{"formula": "TaV intermetallic", "sg": "P21/m, No. 11", "case": "(100) surface, 5.5 Å film", "xc": "PBE", "density of states within about 0.2 eV of the Fermi level [states/eV per atom]": 1.433}
{"formula": "ordered AlAs0.5P0.5", "sg": "P3m1, No. 156", "case": "(11-20) surface, 5.9 Å film", "xc": "HSE06@PBE", "calculated smallest direct gap [eV]": 2.159}
{"formula": "half-Heusler PtScSb", "case": "gold on the platinum site, 1 in 8", "xc": "MACE-MPA-0 (machine-learned potential)", "substitution energy [eV]": 1.51}
{"formula": "magnesium zirconium titanium oxide Mg4ZrTiO8", "sg": "C2/m, No. 12", "case": "neutral missing magnesium atom (6-fold site), 28-atom cell, from the pure elements", "xc": "PBEsol", "formation energy [eV]": 8.44}
{"formula": "wurtzite InSb", "case": "(11-20) surface, 4.7 Å film", "xc": "LDA", "remark": "doubtful: it includes the strain energy of another functional's geometry", "surface energy [J/m2]": 0.41}
{"formula": "BiSb3S3Te3", "sg": "P1, No. 1", "xc": "PBE+D3(BJ)", "lattice constant a [Å]": 4.109, "lattice constant b [Å]": 7.083, "lattice constant c [Å]": 9.827}
{"formula": "vacancy-ordered double perovskite PbCs2Cl6", "sg": "Fm-3m, No. 225", "case": "gallium on the lead site, 1 in 4", "xc": "PBE", "lattice constant a [Å]": 10.77, "mean distance from the doped site to its 6 nearest neighbours [Å]": 2.388, "change in volume per atom [%]": -1.656}
{"formula": "K", "sg": "Im-3m", "lab value": "Poisson's ratio = 0.35 (bcc)", "xc": "PBE", "Poisson's ratio (Hill average)": 0.322}
{"formula": "zinc-blende AlP", "sg": "F-43m, No. 216", "xc": "PBEsol", "highest zone-centre vibration of the computed cell [cm⁻¹]": 434.1}
{"formula": "Hf2PS2Cl", "sg": "Pm, No. 6", "xc": "SevenNet-l3i5+D3(BJ) (machine-learned potential)", "shear modulus (Hill average) [GPa]": 19.99, "Young's modulus (Hill average) [GPa]": 50.87}
{"formula": "rock-salt PbSe", "case": "(110) surface, 17.6 Å film", "xc": "LDA", "ionization energy [eV]": 4.95}
{"formula": "RuIr intermetallic", "sg": "P-3m1, No. 164", "xc": "r²SCAN", "calculated band gap [eV]": 0.00}
{"formula": "hexagonal WSi2", "sg": "P6222, No. 180", "case": "(11-20) surface, 3.1 Å film", "xc": "PET-MAD-S 1.6 (machine-learned potential)", "surface energy [J/m2]": 2.21}
{"formula": "CuAlF4", "sg": "Cmmm", "xc": "BLYP", "volume [Å³/atom]": 13.3}
{"formula": "Mg2ZnCd5O8", "sg": "Cm", "xc": "PBEsol", "mean electron effective mass [m_e]": 0.12}
{"formula": "Be3ZnO4", "case": "(010) film, about 10 Å thick (on the ordered crystal's own axes), with Se for the outermost O", "xc": "PBEsol", "remark": "doubtful", "work function [eV]": 5.04}
{"formula": "MoRu intermetallic", "sg": "Pm-3m, No. 221", "case": "(110) surface, 8.8 Å film", "xc": "PBE", "remark": "doubtful: the cells may differ in a second way, such as a distortion that only some of them made, so their differences needn't come from the stated change", "surface energy [J/m2]": 1.48}
{"formula": "ZnO", "sg": "Imm2", "case": "neutral Zn vacancy, under -4.5% of biaxial strain in the (110) plane, 32-atom cell", "xc": "AM05", "remark": "doubtful: the moment doesn't fit the electron count, so bands are partly filled on this k-mesh", "net spin moment of the cell [μB]": 0.840, "largest spin moment on one atom [μB]": 0.117}
{"formula": "zinc-blende TiC", "sg": "F-43m", "case": "(110) surface, 8.3 Å film", "xc": "LAK", "electron affinity [eV]": 3.31}
{"formula": "ordered GeS0.5Se0.5", "sg": "P21/m, No. 11", "case": "2D sheet, 1 layer", "lab value": "GeS0.5Se0.5 (alloy, Pnma): ionisation energy = 5.6 eV (XPS)", "xc": "HSE06@PBE", "ionization energy [eV]": 4.82}
{"formula": "Ga2NAs", "sg": "R3m, No. 160", "xc": "PBE+D3(BJ)", "density of states within about 0.2 eV of the Fermi level [states/eV per atom]": 0.125}
{"formula": "Si2CGe", "sg": "P3m1", "xc": "PBEsol", "volume [Å³/atom]": 15.1}
{"formula": "YAl2N3", "sg": "P21/m", "case": "(100) surface, 16.7 Å film", "xc": "r²SCAN", "mean distance to the nearest neighbour [Å]": 1.991, "distance between the film's outermost nuclei [Å]": 15.66, "shortest distance between two atoms [Å]": 1.827}
{"formula": "vanadium tungsten nitride VWN2", "sg": "P-6m2, No. 187", "case": "(11-20) surface, 7.1 Å film", "xc": "PBE", "density of states within about 0.2 eV of the Fermi level [states/eV per atom]": 0.524}
{"formula": "Zn2KBO3Cl2", "sg": "R32, No. 155", "lab value": "optical gap = 6.39 eV (UV absorption)", "xc": "PBEsol", "calculated widest gap near the Fermi level [eV]": 3.798, "calculated gap between filled and empty levels [eV]": 3.798}
{"formula": "Zn3Hg3Se3Te2S", "sg": "P31m, No. 157", "case": "boron on the zinc site, 1 in 9", "xc": "r²SCAN", "remark": "doubtful", "substitution energy [eV]": 3.33}
{"formula": "ordered Sn0.75Ge0.25Te", "sg": "R3m, No. 160", "xc": "PET-OMAD-S (machine-learned potential)", "volume [Å³/atom]": 30.1}
{"formula": "ordered Hf0.5Zr0.5Se2", "sg": "C2/m, No. 12", "case": "2D sheet, 2 layers", "xc": "PBE+D3(BJ)", "calculated smallest direct gap [eV]": 0.315}
{"formula": "Si3GeSn2", "sg": "P3m1", "case": "(11-20) surface, 8.4 Å film, hydrogen-capped", "xc": "LDA", "remark": "doubtful: it includes the strain energy of another functional's geometry", "surface energy relative to the bulk and H2 molecules [J/m²]": 0.026}
{"formula": "sodium platinum selenide NaPt2Se3", "sg": "P63mc, No. 186", "case": "antimony on the selenium site (site 2 of 2), 1 in 12", "xc": "PBEsol", "lattice constant a [Å]": 7.478, "lattice constant c [Å]": 11.20, "mean distance from the doped site to its 3 nearest neighbours [Å]": 2.582, "change in volume per atom [%]": 0.812}
{"formula": "Y3Pd4", "sg": "R-3", "case": "neutral Pd vacancy (site 2 of 3), 28-atom cell, Pd-rich", "xc": "SevenNet-l3i5 (machine-learned potential)", "formation energy [eV]": 1.51}
{"formula": "Li3Cd intermetallic", "sg": "Fm-3m, No. 225", "xc": "PET-OMat-S (machine-learned potential)", "volume [Å³/atom]": 18.2}